| Formula | Symmetry | System | Method | Remark | Result | experimental value |
|---|---|---|---|---|---|---|
| V3Cr12Ni8B6 | Fm-3m | - | DFT-PBE | - | energy of formation -0.15 eV per atom | - |
| Re3Fe3Pt2 | Amm2 | - | DFT-PBEsol | - | longest distance from Pt to its first shell of neighbours 2.758 Å | - |
| LuAuGe | P63mc | +1% uniaxial strain along [0001], other dimensions held | DFT-PBE | - | energy relative to the unstrained cell 0.732 meV/atom; uniaxial stress, positive in tension 1.264 GPa | - |
| AgAlSSe | R3m | - | DFT-HSE06 | - | calculated smallest direct gap 0.472 eV | - |
| tetragonal PTO | P4mm | - | MACE-MPA-0 (machine-learned potential) | doubtful: it relaxed to a cell whose proportions differ from the given one's by over 8% | energy relative to the Pm-3m structure -47.41 meV/atom | - |
| LuTaN2F2 | P-4m2 | - | DFT-PBE | doubtful | mean distance to the nearest neighbour 2.068 Å; mean distance from the Lu site to its 4 nearest neighbours 2.082 Å | - |
| MgCu2O3 | P4mm | external pressure of 6 GPa | DFT (LDA) | - | calculated band gap 0.00 eV | MgCu2O3 (Pmmn) at ambient pressure: band gap 1.0 eV |
| CoNiTe2 | P-3m1 | +2% uniaxial strain along [0001], other dimensions held | DFT (LDA) | - | density of states within about 0.2 eV of the Fermi level 0.832 states/eV per atom; mean Fermi velocity 3.217 10⁵ m/s | - |
| GeSiN2O | P2_1 | (100)-plane biaxial strain: +2.25% | GW (G0W0@PBE) | - | calculated smallest direct gap 5.346 eV | - |
| ordered LiTa0.5Nb0.5O3 | C2 | +3% strain applied along the [001] axis | PET-MAD-S 1.6 (machine-learned potential) | - | energy relative to the unstrained cell 3.381 meV/atom; uniaxial stress, positive in tension 2.957 GPa | - |
| CrMoN2 | P-3m1 | -0.5% biaxial strain in the (10-10) plane | DFT-PBE | doubtful | lattice constant c 5.371 Å; density 8.042 g/cm³; mean distance to the nearest neighbour 2.068 Å; shortest distance from N to its first shell of neighbours 2.037 Å; longest distance from N to its first shell of neighbours 2.164 Å; strain normal to the (10-10) plane 0.339 % | - |
| Cu2Bi2PNCl2 | R3m | external pressure of 1.5 GPa | DFT-PBE | - | density of states within about 0.2 eV of the Fermi level 0.636 states/eV per atom | - |